First-principles data

crystal  space group  system  observed  theory  remark  result
tetragonal CaPdAlSi2  I-4m2  (100) surface, 6.1 Å thin film  -  PBEsol  doubtful  D(E) averaged from about 0.2 eV below to about 0.2 eV above E_F 0.497 states/eV per atom
tetragonal Ni2GeO4 (nickel orthogermanate)  I4_1/amd  substitutional silicon on the germanium site (Si(Ge)), on 1 of 4 sublattice sites  -  HSE06  -  computed maximum gap around the Fermi energy 4.016 eV; computed ε(lowest unoccupied) − ε(highest occupied) 4.016 eV; net spin magnetic moment per cell 16 μB; largest single-site spin moment (m_max) 1.712 μB
MnB4  -  (010) film, about 11 Å thick  -  HISS  doubtful  net magnetic moment μ 0.25 μB/atom
tetragonal BeGeN2  I-42d  (110) surface, 5.9 Å thin film  -  r²SCAN+SOC  -  ionization energy 6.22 eV
rhombohedral Mn3Ga4  R-3m  (10-11) surface, 3.5 Å thin film  -  HISS  -  workfunction 4.13 eV
tetragonal CdSe (cadmium(II) selenide)  P4_2/mnm  (110) surface, 7.9 Å thin film  bulk CdSe (P63mc): band gap = 1.7 eV (bulk)  HSE06  -  computed bandgap 2.40 eV
chalcopyrite CuBSe2  -  (110) surface, 9.3 Å thin film  -  PBEsol  -  ionization energy 5.12 eV
monoclinic Ag3Al5  P2/m  neutral missing aluminum atom (v(Al)) (next to 5 Ag and 7 Al), Ag-rich limit, 32-atom supercell  -  r²SCAN+SOC  doubtful: it includes the strain energy of another functional's geometry  formation enthalpy 0.79 eV
TaNO  I41md  -  TaNO (C2/m): smallest direct gap = 2.59 eV (powder, optical)  vdW-DF2  -  computed direct gap E_g,dir 2.035 eV
stannite Cu2HgGeS4  I-42m  substitutional selenium on the germanium site (Se(Ge)), on 1 of 5 sublattice sites  -  PBEsol  -  substitution energy 2.35 eV
trigonal CoS2O6F2 (cobalt(II) fluorosulfate)  P-3  -  -  rVV10  -  net magnetic moment μ 0.27 μB/atom
rhombohedral Sc8As3SeS4  R-3m  substitutional tellurium on the sulfur site (Te(S)) (site 1 of 2), on 1 of 8 sublattice sites  -  HSE06  -  substitution energy 2.22 eV
Pd4Cu3Ga2  -  (10-10) film, about 7 Å thick (on the ordered crystal's own axes), with Mn for the outermost Cu  -  HISS  -  D(E) averaged from about 0.2 eV below to about 0.2 eV above E_F 0.292 states/eV per atom; largest single-site spin moment (m_max) 4.537 μB
monoclinic SrVO3  P2_1/m  (010) surface, 7.9 Å thin film  -  PBEsol+U  -  largest single-site spin moment (m_max) 1.019 μB
orthorhombic ordered AgTe0.5S0.5  Cmc2_1  (110) surface, 12.2 Å thin film  -  optB86b-vdW  -  computed bandgap 0.00 eV
ZrI2 (zirconium(II) iodide)  -  neutral missing iodine atom (v(I)) (site 1 of 2) in a sheet, I-rich limit, 36-atom supercell  -  PET-OMat-S (machine-learned potential)  -  formation enthalpy 2.99 eV
rhombohedral SnC (tin monocarbide)  R-3m  substitutional antimony on the tin site (Sb(Sn)), on 1 of 14 sublattice sites  -  r2SCAN  -  D(E) averaged from about 0.4 eV below to about 0.4 eV above E_F 0.189 states/eV per atom
MoIr5Al4  P4/mmm  (101) surface, 11.4 Å film  -  BEEF-vdW  -  workfunction 4.26 eV
hexagonal CoCuSn2  P-6m2  (11-20) surface, 6.0 Å thin film  -  HSE12s  doubtful  workfunction 4.31 eV
hexagonal TaMnB4  P6/mmm  neutral missing boron atom (v(B)), cell size N_atoms = 48  -  HSEsol  -  D(E) averaged from about 0.4 eV below to about 0.4 eV above E_F 0.188 states/eV per atom; spin polarization near E_F 10.12 %; largest single-site spin moment (m_max) 3.547 μB
lanthanum stannate pyrochlore  -  substitutional copper on the tin site (Cu(Sn)), on 1 of 8 sublattice sites  -  HSE06  -  a-axis lattice constant 10.66 angstrom; ⟨d_NN⟩ (dopant site, 6-fold coordination) 2.001 angstrom; ΔV/V (per-atom volumes) -1.206 %
rhombohedral AgSnBi  R-3m  -  -  HISS  -  D(E) averaged from about 0.4 eV below to about 0.4 eV above E_F 0.212 states/eV per atom
tetragonal RuNiGe4  I4/mcm  substitutional gallium on the germanium site (Ga(Ge)), dopant: Ga, 12.5%  -  HSEsol  -  D(E) averaged from about 0.4 eV below to about 0.4 eV above E_F 0.305 states/eV per atom
rhombohedral Co (cobalt metal)  R-3m  -  Co (phase not stated): band gap = 0 eV (a metal, no gap)  PBEsol  -  computed bandgap 0.00 eV
hexagonal Zr5ZnSn3  P6_3/mcm  substitutional aluminum on the zinc site (Al(Zn)), on 1 of 4 sublattice sites  -  PBEsol  -  substitution energy -0.18 eV
rhombohedral ZnSnO3 (zinc tin trioxide)  R32  neutral copper in an interstitial position (Cu(i)), cell size N_atoms = 40  -  HSE06  -  computed ε(lowest unoccupied) − ε(highest occupied) 0.000 eV
monoclinic Mg2ZrIr3  P2/m  substitutional hafnium on the zirconium site (Hf(Zr)), on 1 of 8 sublattice sites  -  optB88-vdW  -  D(E) averaged from about 0.4 eV below to about 0.4 eV above E_F 0.309 states/eV per atom
SnGeSe4  C2/c  sheet, 1 layer  -  rVV10  -  heat of formation -0.07 eV atom⁻¹
AgAl3AsPTe2  I212121  -  -  r2SCAN  -  CBM effective mass 0.39 m₀
Au4CuGa  -  (010) slab, approximately 11 Å in thickness, {001}-oriented with respect to the parent tetragonal axes  -  r2SCAN  -  workfunction 4.89 eV
orthorhombic WIrCo2  Cmcm  (001) surface, 8.3 Å thin film  -  optB88-vdW  -  net magnetic moment μ 0.31 μB/atom
NbIr7  Fm-3m  Ni substituting for Ir (next to 12 Ir), 1 in 28  -  r2SCAN  -  D(E) averaged from about 0.4 eV below to about 0.4 eV above E_F 0.729 states/eV per atom